{"compound": "Mn2VS3", "space_group": "P63/mcm", "method": "r2SCAN+rVV10", "average volume per atom [A^3/atom]": 16.5}
{"compound": "V₂Au₃P₃", "space_group": "P2₁/m, monoclinic", "method": "r2SCAN+rVV10", "average volume per atom [A^3/atom]": 15.2}
{"compound": "Al₃OF₇", "space_group": "R3, rhombohedral", "method": "r2SCAN meta-GGA", "average volume per atom [A^3/atom]": 10.2}
{"compound": "GaGeSi₂N₅", "space_group": "P2₁/c, monoclinic", "method": "r2SCAN meta-GGA", "average volume per atom [A^3/atom]": 11.4}
{"compound": "Tl2InTaS5", "space_group": "Pc", "method": "r2SCAN meta-GGA", "average volume per atom [A^3/atom]": 26.4}
{"compound": "Cr₄Sb₂P₃", "space_group": "Pm, monoclinic", "method": "r2SCAN+rVV10", "average volume per atom [A^3/atom]": 17.0}
{"compound": "Sn(OH)Br", "space_group": "I4̄, tetragonal", "method": "r2SCAN+rVV10", "average volume per atom [A^3/atom]": 19.8}
{"compound": "MgAuInSe₂", "space_group": "P3m1, trigonal", "method": "r2SCAN+rVV10", "average volume per atom [A^3/atom]": 26.6}
{"compound": "CuOs₂O₆", "space_group": "Immm, orthorhombic", "method": "r2SCAN+U", "average volume per atom [A^3/atom]": 11.1}
{"compound": "MgZrFe₄", "space_group": "F4̄3m, cubic", "method": "r2SCAN meta-GGA", "average volume per atom [A^3/atom]": 14.4}
{"compound": "CrNbO₅", "space_group": "Pbcm, orthorhombic", "method": "r2SCAN+U+rVV10", "average volume per atom [A^3/atom]": 11.3}
{"compound": "Nb4GaC3", "space_group": "P63/mmc", "method": "r2SCAN meta-GGA", "average volume per atom [A^3/atom]": 12.9}
{"compound": "Sc₂Te₂S", "space_group": "C2/c, monoclinic", "method": "r2SCAN+rVV10", "average volume per atom [A^3/atom]": 26.5}
{"compound": "Y3NiO6", "space_group": "P-1", "method": "r2SCAN+U", "average volume per atom [A^3/atom]": 13.3}
{"compound": "α-ZrNBr", "method": "r2SCAN+rVV10", "average volume per atom [A^3/atom]": 21.5, "measured": "volume = 21.37 Å³/atom (diffraction)"}
{"compound": "Sc₂V₂O₇", "space_group": "Fd3̄m, cubic", "method": "r2SCAN meta-GGA", "average volume per atom [A^3/atom]": 10.3}
{"compound": "CuMoO4", "space_group": "C2/c", "method": "r2SCAN+U", "average volume per atom [A^3/atom]": 13.6, "measured": "CuMoO4 (P-1): volume = 11.13 Å³/atom (diffraction)"}
{"compound": "RhMo₂Te₄", "space_group": "P1̄, triclinic", "method": "r2SCAN+rVV10", "average volume per atom [A^3/atom]": 25.2}
{"compound": "YScB₂O₆", "space_group": "P1̄, triclinic", "method": "r2SCAN meta-GGA", "average volume per atom [A^3/atom]": 10.2}
{"compound": "Ag₃PtSbTe₄", "space_group": "P2₁/c, monoclinic", "method": "r2SCAN+rVV10", "average volume per atom [A^3/atom]": 25.0}
{"compound": "CuRuO₅", "space_group": "P2/m, monoclinic", "method": "r2SCAN+rVV10", "average volume per atom [A^3/atom]": 10.9}
{"compound": "Cu₃Mo₂O₉", "space_group": "P1̄, triclinic", "method": "r2SCAN+U+rVV10", "average volume per atom [A^3/atom]": 12.9, "measured": "Cu3Mo2O9 (Pna21): volume = 13.74 Å³/atom (diffraction)"}
{"compound": "Y₂Ni₂S₅", "space_group": "R32, rhombohedral", "method": "r2SCAN+rVV10", "average volume per atom [A^3/atom]": 21.4}
{"compound": "Cu₃WO₅", "space_group": "Pm, monoclinic", "method": "r2SCAN+U", "average volume per atom [A^3/atom]": 12.8}